DFT results

BiSbSc₂Zr₂ in I4mm, fixed Sc₂Ti₂BiSb cell by PBEsol -> min. optical phonon freq. at Γ (imag. as negative) 76.21 1/cm
BaSi₂ in P4₃32, uniaxial strain ε = +1% along [001] by PBEsol (remark: without LO-TO splitting) -> ω_max(Γ) 368 1/cm [experimental value: BaSi2 (orthorhombic, Pnma): highest zone-centre phonon 486 cm⁻¹ (film, Raman microscopy)]
Pt₂Ta in Cmcm by optPBE-vdW -> density of states within about 0.2 eV of the Fermi energy 0.410 states/eV per atom
SrCaSb in I4/mmm by HSE06 -> calculated minimum direct energy gap 0.772 eV